1. MgCdZn$_4$Se$_2$Te$_4$ (C222, orthorhombic), [100], [010] shear strain component = +2.4%: PBEsol (remark: doubtful) mean electronic dielectric constant ε$_∞$ 8.035, n$_∞$ (orientational average) 2.834
2. Zn$_8$SeTe$_7$ (P$\bar{4}$2m, tetragonal): N12 CBM effective mass 0.09 m₀
3. Ir$_2$C (Pnnm, orthorhombic): HSE06 (remark: without LO-TO splitting) highest optical phonon frequency at Γ 672 cm-1
4. CdHgZn$_2$S$_4$ (Cm, monoclinic): r²SCAN a-axis length 14.68 Å, b lattice parameter 3.963 Å, c-axis lattice parameter 6.947 Å, ρ 5.284 g/cc, mean nearest-neighbour (NN) spacing 2.391 Å, β (conventional cell) 117.2 °
5. Heusler Co2MnGa (Fm-3m), +2% biaxial strain in the (111) plane, other dimensions held: HSE06 (remark: doubtful; without LO-TO splitting) highest optical phonon frequency at Γ 248 cm-1; vs experiment: Co2MnGa (Fm-3m): highest zone-centre phonon 260 cm⁻¹ (film, room-temperature infrared reflectance and transmittance)
6. Co$_3$Si (P6$_3$/mmc, hexagonal), +3% biaxial strain parallel to (10$\bar{1}$0), zero out-of-plane strain: PET-MAD-S 1.6 (machine-learned potential) (remark: without LO-TO splitting) highest optical phonon frequency at Γ 328 cm-1
7. Al$_3$As$_2$Sb (I$\bar{4}$m2, tetragonal): r²SCAN a-axis length 4.136 Å, c-axis lattice parameter 17.51 Å, ρ 3.908 g/cc, mean nearest-neighbour (NN) spacing 2.509 Å, shortest center-to-vertex distance in the Al coordination polyhedron 2.485 Å, longest Al–X distance (X = first-shell neighbor) 2.626 Å
8. Cd2Hg3Zn3Te8 (P3m1): PBEsol (remark: without LO-TO splitting) highest optical phonon frequency at Γ 185 cm-1
9. SrIn$_2$I$_4$ (C2/m, monoclinic): PET-OMat-S+D3(BJ) (machine-learned potential) average volume per atom 41.2 Å³/atom
10. In$_4$GaP$_5$ (I$\bar{4}$, tetragonal), [100] axis strained uniaxially by -4.5%: PBEsol E$_{strained}$ − E$_{unstrained}$ 10.68 meV atom⁻¹, σ (uniaxial, tension positive) -2.969 GPa
11. Al$_5$N$_2$P$_3$ (Imm2, orthorhombic): evGW0@r2SCAN calculated band gap E$_g$ 1.20 eV
12. CaRhSi (P4/nmm): SCAN formation energy per atom -0.92 eV atom⁻¹
13. Al$_3$Au$_2$Zn (P4/mmm, tetragonal): PET-OMAD-S (machine-learned potential) (remark: without LO-TO splitting) highest optical phonon frequency at Γ 338 cm-1
14. ScZr$_2$HgN (P4/mmm, tetragonal): PET-OMat-S (machine-learned potential) average volume per atom 18.0 Å³/atom
15. HfZr$_2$SiO$_8$ (I$\bar{4}$2m, tetragonal), at p = 5 GPa: CAM-B3LYP calculated band gap E$_g$ 9.11 eV
16. CoPt$_2$Al$_4$ (R$\bar{3}$m, rhombohedral): r²SCAN formation energy per atom -0.93 eV atom⁻¹